At the PBE level, a neutral P vacancy in Hf2Si2PI [P4mm] (24-atom cell, from the pure elements) shows a defect formation energy of 2.09 eV.
According to PBE0@PBE, a (010)-oriented surface of AsGa3P2 [Cm] (film thickness 17.5 Å) has an EA of 3.59 eV.
As measured, C (graphene monolayer, P63/mmc) has a work function of 4.41 eV (monolayer, UPS). At the r²SCAN level, a 2D slab of carbon (C) [Fmmm] (1 monolayer) shows an E_vac − E_F of 4.27 eV.
According to PBE, PdPt3Ge2Si2 [Pm] has a formation energy of -0.51 eV/atom.
At the rev-vdW-DF2 level, the V_Sc^× defect in Ge2Sc2Te5 [P-3m1] (supercell size: 36 atoms) shows an average displacement of first-nearest-neighbor atoms away from the defect site of 0.117 Å and a max. displacement of host atoms of 0.409 Å.
At the LDA level, a 2D slab of alpha-germanium(II) sulfide (3-layer slab) (remark: doubtful) shows a m_h* (harmonic average over directions) of 1.885 m0.
In experiments on MgSiN2 (Pna21), the smallest direct gap is 6.35 eV (film, optical transmittance). At the HSE06@PBE level, a (010)-oriented surface of β-NaFeO2-type magnesium silicon nitride (film thickness 6.5 Å) shows a calculated direct gap E_g,dir of 4.245 eV.
According to PBE, As substituting for P in GaP [I-4m2] (under +2.4% of biaxial strain in the (001) plane, 1 in 16) has a lattice parameter a of 3.985 Å, a lattice parameter c of 5.424 Å, an average distance from the impurity site to the 4 nearest atoms of 2.477 Å and a relative change in volume per atom of 0.532 %.